compound	observed	theory	V/N [A^3/atom]
cubic sodium tungsten bronze (NaWO₃)	volume 11.41 Å³/atom (diffraction)	DFT-PBE	12.0